formula; symmetry; case; method; remark; highest phonon wavenumber at q = 0 (without LO–TO splitting) [cm-1]; measured
Ca2BiInS5; Cmc21; -; r2SCAN; without LO-TO splitting; 378; -
titanite-type CaGe2O5; C2/c; -1% uniaxial strain along [010]; r2SCAN; without LO-TO splitting; 881; -
InGa5As6 (indium gallium arsenide); P31m, no. 157; +1.5% [11-20] uniaxial strain; GFN1-xTB (tight binding); without LO-TO splitting; 239; -
CrB2 (chromium boride); R-3m, no. 166; -; PBEsol; without LO-TO splitting; 1061; -
Rb2SeCl4IBr; I4mm, no. 107; under biaxial strain of +2.4% in the (110) plane; r2SCAN; without LO-TO splitting; 263; -
CdTe; P3m1; -; PBEsol; without LO-TO splitting; 162; CdTe (F-43m): highest zone-centre phonon = 141 cm⁻¹ (Raman scattering)
Ga5N3P2; R-3m, no. 166; -; PBEsol; without LO-TO splitting; 489; -
Mg-Ir-Cu-Ga compound MgIrCuGa; F-43m, no. 216; -; BLYP; without LO-TO splitting; 296; -
SrCu2O4 (strontium copper oxide); I41/a, no. 88; -; PBEsol; without LO-TO splitting; 674; -
Cd5SSe3Te; Imm2, no. 44; -; PET-OMat-S (machine-learned potential); without LO-TO splitting; 240; -
ZnSiAsP; I212121, no. 24; -; PBEsol; without LO-TO splitting; 459; -
Sn4Se3S; Cm, no. 8; -; PBEsol; without LO-TO splitting; 265; -
zinc-blende BP; F-43m; +2% uniaxial strain along [110], other dimensions held; PBEsol; without LO-TO splitting; 804; unstrained BP (zinc blende, F-43m): highest zone-centre phonon = 794 cm⁻¹ (300 K, Raman scattering)
Cr-Mo compound CrMo4; R-3m, no. 166; -; r2SCAN; without LO-TO splitting; 250; -
Nb5Hf; C2/m; -1% uniaxial strain along [100]; r2SCAN; without LO-TO splitting; 195; -
AlGaAs2Sb4; Cm, no. 8; -; r2SCAN; without LO-TO splitting; 270; -
Sr-Ca-Al compound SrCaAl; P4/nmm, no. 129; using the SrCaZn cell parameters; PBEsol; without LO-TO splitting; 216; -
cubic WO3; -; ε_biax = +3.6% in the (111) plane, all other strains zero; r2SCAN; without LO-TO splitting; 512; -
KHBr2; R-3m, no. 166; -; r2SCAN; "doubtful: two programs disagree under PBEsol; without LO-TO splitting"; 836; -
PbCu2STeSe; P21, no. 4; -; PBEsol; without LO-TO splitting; 326; -
Ir4In4AlB (iridium indium aluminum boride); C2/m, no. 12; -; PET-OMAD-S (machine-learned potential); without LO-TO splitting; 664; -
Ca-Pd-Al compound CaPdAl6; P4/mmm, no. 123; -; r2SCAN; without LO-TO splitting; 402; -
Ga2In2As3Sb; P3m1, no. 156; at p = 2 GPa; PBEsol; without LO-TO splitting; 253; -
In2GaAl2Sb5 (indium gallium aluminum antimonide); R3m, no. 160; at p = 0.5 GPa; PET-OMat-S (machine-learned potential); without LO-TO splitting; 311; -
SnF4 (tin fluoride); I-43m, no. 217; -; rVV10; without LO-TO splitting; 570; -
Rb3YBr6 (rubidium yttrium bromide); R-3, no. 148; -; r2SCAN; without LO-TO splitting; 186; -
CoB (cobalt boride); P-6m2, no. 187; using the RuB cell parameters; r2SCAN; without LO-TO splitting; 349; -
Y2Sc3In2N7 (yttrium scandium indium nitride); R3m, no. 160; ε_biax = -4.5% in the (0001) plane, all other strains zero; PBEsol; without LO-TO splitting; 672; -
GeSi5C2; Pmm2; -; HISS; without LO-TO splitting; 727; -
RbInSbH; P3m1; on the lattice of RbGaSbH; r2SCAN; without LO-TO splitting; 1502; -
C15 NbCr2; Fd-3m; +1.5% biaxial strain in the (001) plane, other dimensions held; HISS; without LO-TO splitting; 394; -
Zn2SeTe; Pmn21; -; r2SCAN; without LO-TO splitting; 213; -